crystal, space group, system, method, remark, result, measured
Cs2O6IBr, Cm, -3% biaxial strain in the (001) plane, DFT-PBEsol, -, total energy per atom referenced to zero strain 4.500 meV per atom; mean in-plane stress σ∥ (positive = tensile) -1.152 GPa, -
rhombohedral W2Rh2C, R-3m, -, DFT-PBEsol, -, a-axis length 2.843 Å; cell parameter along the c axis 27.52 Å; density 15.14 g cm⁻³; nearest-neighbor distance averaged over all atoms 2.341 Å; shortest bond length from C to its first coordination sphere 2.125 Å; maximum first-shell bond length around carbon 2.125 Å, -
monoclinic In3Ga2AlSb6, Cm, -, SCAN, doubtful: it includes the strain energy of another functional's geometry, heat of formation -0.16 eV atom⁻¹, -
HfMo3N4, P-3m1, -1.5% biaxial strain in the (0001) plane, DFT-r2SCAN, -, relative change in the (0001) interplanar spacing 0.854 %, -
tetragonal Au2In, I4/mmm, using the Au2Al cell parameters, DFT-r2SCAN, -, nearest-neighbor distance averaged over all atoms 2.770 Å; average of the 14 shortest interatomic distances from the In site 2.959 Å, -
WVS2Te2, P3m1, +1.5% biaxial strain in the (0001) plane, DFT (LDA), doubtful: it includes the strain energy of another functional's geometry, total energy per atom referenced to zero strain 9.908 meV per atom, -
Li2MnCoO3, P212121, -, PBE+U, -, heat of formation -1.81 eV atom⁻¹, -
tetragonal LiVO2, I41/amd, under uniaxial strain of +2.4% in the [110] direction, DFT-PBE, -, computed VBM–CBM gap 0.00 eV, -
33R-silicon carbide, -, under uniaxial strain of -3% in the [11-20] direction, DFT-r2SCAN, -, volume per atom 10.1 Å³/atom, unstrained SiC (P3m1): volume = 10.34 Å³/atom (diffraction)
tetragonal NaGa4, I4/mmm, -, AM05, -, average DOS within approximately ±0.2 eV of the Fermi level 0.203 states/eV per atom, -
monoclinic BiTaSe4, Cm, "(100) biaxial strain, ε = +2%", optB88-vdW, -, volume per atom 28.1 Å³/atom, -
monoclinic CdMn3V4O12, C2/m, -, PBE+U, -, maximum site-projected spin moment 4.530 μB, -
rhombohedral ordered Sc0.6Al0.4N, R-3m, under uniaxial strain of -1.5% in the [0001] direction, PET-MAD-S 1.6 (machine-learned potential), -, volume per atom 9.9 Å³/atom, -
tetragonal SrMnBi2, P4/nmm, -, SCAN, -, maximum site-projected spin moment 4.095 μB, "SrMnBi2 (I4/mmm): ordered moment = 3.75 μB (single crystal, for Mn, 10 K, single-crystal neutron diffraction)"
rhombohedral lithium aluminum telluride, R3m, -, DFT-PBE, -, harmonic average of the effective mass of holes over crystal directions 0.499 mₑ, -
HfSnS2Se2, P3m1, -2.4% biaxial strain in the (0001) plane, DFT (LDA), doubtful: the gap is so narrow that the bands may be crossed or inverted, computed VBM–CBM gap 0.06 eV, -
orthorhombic NbNiGe2Si2, F222, using the HfNiGe2Si2 cell parameters, DFT-PBEsol, -, computed VBM–CBM gap 0.00 eV, -
ZrTi3Si4, Cc, +1.5% biaxial strain in the (001) plane, DFT-r2SCAN, -, volume per atom 15.9 Å³/atom, -
hexagonal Ta2MoN3, P-6, -, DFT-PBEsol, -, volume per atom 11.0 Å³/atom, -
hexagonal NbWCo6, P-6m2, -, DFT-PBEsol, -, heat of formation -0.15 eV atom⁻¹, -
tetragonal Si5C, I-4m2, under uniaxial strain of +2% in the [001] direction, DFT (LDA), -, average DOS within approximately ±0.2 eV of the Fermi level 0.062 states/eV per atom, -
monoclinic WNbMo2, P2/m, -, DFT-PBEsol, -, minimum optical phonon frequency ω_min at the Γ point (imaginary modes negative) 159.2 1/cm, -
zinc-blende cadmium telluride, -, -, DFT-PBEsol, -, a-axis length 6.493 Å; density 5.823 g cm⁻³; nearest-neighbor distance averaged over all atoms 2.812 Å; shortest bond length from Te to its first coordination sphere 2.812 Å; maximum first-shell bond length around tellurium 2.812 Å, "a = 6.477 Å, density = 5.86 g/cm³ (cubic)"
hexagonal HfNb3C2N2, P-6m2, -, DFT-r2SCAN, -, volume per atom 11.2 Å³/atom, -
zinc-blende aluminum phosphide, -, "ε_biax = +2.4% in the (110) plane, all other strains zero", TPSS, -, computed VBM–CBM gap 1.64 eV, "unstrained AlP (zincblende, F-43m): band gap = 2.45 eV (298 K, indirect)"
rhombohedral Y2Te2S, R-3m, using the Bi2Te2S cell parameters, PBE+D3(BJ), -, nearest-neighbor distance averaged over all atoms 2.958 Å; average of the 6 shortest interatomic distances from the Y site 2.959 Å, -
monoclinic ordered W0.5Mo0.5O3, P21/m, under uniaxial strain of +1.5% in the [001] direction, DFT-PBE, -, computed VBM–CBM gap 0.17 eV, -
orthorhombic VSnS4, Cmmm, -, DFT-r2SCAN, -, average DOS within approximately ±0.2 eV of the Fermi level 0.276 states/eV per atom; spin polarization ratio near the Fermi energy 69.55 %; maximum site-projected spin moment 1.328 μB, -
tetragonal RhCu2, I4/mmm, using the CoCu2 cell parameters, DFT-PBE, -, nearest-neighbor distance averaged over all atoms 2.493 Å; average of the 12 shortest interatomic distances from the Rh site 2.570 Å, -
monoclinic ordered TaWS2.5Se1.5, Cm, "(100) biaxial strain, ε = +3%", PBE+D3(BJ), -, volume per atom 20.1 Å³/atom, -
antifluorite lithium oxide, -, "(111) biaxial strain, ε = +1%", DFT-PBE, -, volume per atom 8.7 Å³/atom, unstrained Li2O (Fm-3m): volume = 8.26 Å³/atom (diffraction)
TaNbB2, R-3m, -, rSCAN, -, average DOS within approximately ±0.2 eV of the Fermi level 0.180 states/eV per atom; Fermi velocity averaged over the Fermi surface 6.133 10⁵ m/s, -